{"formula": "monoclinic ZrBa2Li2S5", "sg": "C2/m", "case": "(001)-plane biaxial strain: -1%", "xc": "PET-MAD-S 1.6 (machine-learned potential)", "cell volume per atom [A^3/atom]": 23}
{"formula": "elpasolite ScAgCs2Br6", "xc": "LAK", "cell volume per atom [A^3/atom]": 34}
{"formula": "NaCN phase III", "xc": "vdW-DF3-opt1", "cell volume per atom [A^3/atom]": 15}
{"formula": "rock-salt SnTe", "sg": "Fm-3m", "xc": "MS2", "cell volume per atom [A^3/atom]": 31, "measured": "volume = 31.11 Å³/atom (diffraction)"}
{"formula": "orthorhombic Al2Ag3Ca", "sg": "Cmmm", "xc": "optB88-vdW", "cell volume per atom [A^3/atom]": 20}
{"formula": "monoclinic Sc6As3TeSe2", "sg": "C2/m", "xc": "r²SCAN", "cell volume per atom [A^3/atom]": 21}
{"formula": "rhombohedral SnPb3S4", "sg": "R-3m", "xc": "PBEsol0+SOC", "cell volume per atom [A^3/atom]": 25}
{"formula": "SrAuO2", "sg": "C2/m", "xc": "MACE-MPA-0 (machine-learned potential)", "cell volume per atom [A^3/atom]": 16}
{"formula": "NiAs-type SnIr", "sg": "P6_3/mmc", "case": "(11-20)-plane biaxial strain: +1%", "xc": "optB88-vdW", "cell volume per atom [A^3/atom]": 20, "measured": "unstrained SnIr (P63/mmc): volume = 19.05 Å³/atom (diffraction)"}
{"formula": "rhombohedral Al2Na5", "sg": "R-3m", "xc": "BEEF-vdW", "cell volume per atom [A^3/atom]": 27}
{"formula": "orthorhombic Ag2BaGeSi", "sg": "Fmm2", "xc": "HSE12s", "cell volume per atom [A^3/atom]": 23}
{"formula": "scheelite-type MoBaO4", "case": "(001)-plane biaxial strain: -0.75%", "xc": "vdW-DF", "cell volume per atom [A^3/atom]": 18, "measured": "unstrained MoBaO4 (I41/a): volume = 16.67 Å³/atom (298 K, diffraction)"}